{"compound": "rhombohedral AlBiO3 (11-20) surface", "space_group": "R-3", "system": "t_film = 7.6 Å", "method": "DFT-PBEsol", "calculated E_g [eV]": 2.59}
{"compound": "delafossite AgRhO2", "space_group": "R-3m", "system": "(11-20) surface, 4.7 Å film", "method": "DFT-PBE", "average nearest-neighbor distance [angstrom]": 2.023, "film thickness measured between the outermost atomic centers [angstrom]": 2.949, "closest atom–atom distance [angstrom]": 1.993}
{"compound": "orthorhombic Ga2AlP2Sb", "space_group": "Imm2", "system": "Pb replacing Ga (Pb_Ga) (next to 2 P and 2 Sb), -2.25% (001) epitaxial strain ({001} in tetragonal indexing), dopant fraction 1/10", "method": "SevenNet-l3i5+D3(BJ) (machine-learned potential)", "energy of substitution [eV]": 1.28}
{"compound": "trigonal BiSbTe (11-20) surface", "space_group": "P3m1", "system": "t_film = 8.8 Å", "method": "DFT-PBE", "work function [eV]": 3.91}
{"compound": "hexagonal cadmium selenide (10-10) surface", "system": "t_film = 3.8 Å", "method": "DFT-PBE", "ionisation energy [eV]": 5.64, "experiment": "CdSe (wurtzite, P63mc): ionisation energy = 6.62 eV (photothreshold)"}
{"compound": "trigonal Zr3CN2 (10-10) surface", "space_group": "P-3m1", "system": "t_film = 5.6 Å", "method": "RPBE", "electronic DOS in a window of about ±0.2 eV centered on the Fermi energy [states/eV per atom]": 0.511}
{"compound": "NiAs-type magnesium telluride (10-10) surface", "space_group": "P63/mmc", "system": "t_film = 7.2 Å", "method": "DFT-r2SCAN", "CBM depth below vacuum [eV]": 3.90}
{"compound": "monoclinic CoNiAl2", "space_group": "P21", "method": "WC", "heat of formation [eV per atom]": -0.52}
{"compound": "monoclinic ordered W0.5Mo0.5HfS2.5Se1.5", "space_group": "Pm", "method": "DFT-r2SCAN", "electronic DOS in a window of about ±0.4 eV centered on the Fermi energy [states/eV per atom]": 0.476}
{"compound": "orthorhombic sodium nitrite", "space_group": "Imm2", "method": "DFT-PBE", "a [angstrom]": 3.641, "b lattice parameter [angstrom]": 5.475, "c [angstrom]": 5.608, "density [g cm⁻³]": 2.050, "average nearest-neighbor distance [angstrom]": 1.583, "average distance d_avg from Na to the 7 nearest atoms [angstrom]": 2.539, "experiment": "a = 3.665, b = 5.358, c = 5.67 Å (diffraction, on the paper's own axes), density = 2.17 g/cm³ (293 K, from specific gravity)"}
{"compound": "tetragonal TiRuO4", "space_group": "P-421m", "system": "neutral O self-interstitial (O_i), vs. pure elements, 24 atoms/cell", "method": "DFT-PBE", "formation energy E_f [eV]": 2.17}
{"compound": "rhombohedral NbV2MoO6", "space_group": "R3", "system": "Ti replacing Nb (Ti_Nb), 1 of 4 replaced", "method": "r2SCAN+rVV10", "remark": "doubtful: it includes the strain energy of another functional's geometry", "energy of substitution [eV]": -5.02}
{"compound": "cubic Ba2ZnMoO6", "space_group": "Fm-3m", "method": "DFT-PBE", "calculated minimum direct band gap [eV]": 2.346}
{"compound": "monoclinic Rb3CuO2", "space_group": "P21/c", "system": "Ba replacing Rb (Ba_Rb) (site 2 of 3), 1 of 12 replaced", "method": "DFT-PBEsol", "energy of substitution [eV]": -0.37}
{"compound": "W4S7Se", "space_group": "Cm", "system": "neutral W interstitial, 24-atom cell", "method": "r2SCAN+rVV10", "total spin magnetic moment of the cell [μ_B]": 0.067, "largest atomic spin magnetic moment [μ_B]": 0.023}
{"compound": "tetragonal WCoSi4", "space_group": "P4/mmm", "system": "neutral Co self-interstitial (Co_i), vs. pure elements, 24 atoms/cell", "method": "DFT-PBEsol", "formation energy E_f [eV]": -0.58}
{"compound": "HfSe", "system": "thin film exposing the (11-20) face, ca. 9 Å thick", "method": "LDA+SOC", "electronic DOS in a window of about ±0.2 eV centered on the Fermi energy [states/eV per atom]": 0.653}
{"compound": "orthorhombic TiTaS2", "space_group": "Imm2", "method": "DFT-PBEsol", "remark": "doubtful: it includes the strain energy of another functional's geometry", "heat of formation [eV per atom]": -1.30}
{"compound": "monoclinic titanium trisulfide", "space_group": "P21/m", "system": "atomically thin sheet, layer number N = 1", "method": "optB88-vdW", "ionisation energy [eV]": 5.68}
{"compound": "BiScSeTe2", "system": "atomically thin sheet", "method": "DFT-PBEsol", "a [angstrom]": 4.091, "b lattice parameter [angstrom]": 7.200, "z_max − z_min of the atomic positions [angstrom]": 7.058}
{"compound": "Pt2Ni3", "space_group": "C2/m", "system": "(001) surface, 12.4 Å film", "method": "MEAM (force field)", "surface energy [J m-2]": 2.04}
{"compound": "rhombohedral ordered In0.5Ga0.5Se", "space_group": "R3m", "system": "atomically thin sheet, thickness of 3 layers", "method": "r2SCAN+D4", "remark": "doubtful", "CBM depth below vacuum [eV]": 4.81}
{"compound": "BiSbSeTe2", "space_group": "Cm", "system": "As substituting for Te (site 1 of 4), 1 in 12", "method": "PBE+D3(BJ)", "a [angstrom]": 7.309, "b lattice parameter [angstrom]": 4.209, "c [angstrom]": 19.73, "⟨d_NN⟩ (dopant site, 3-fold coordination) [angstrom]": 2.764, "relative change in mean atomic volume [%]": -1.821}
{"compound": "monoclinic HfGeSn4N8", "space_group": "Pm", "method": "SCAN", "remark": "doubtful", "direction-averaged hole mass m_h (harmonic mean) [m0]": 1.637}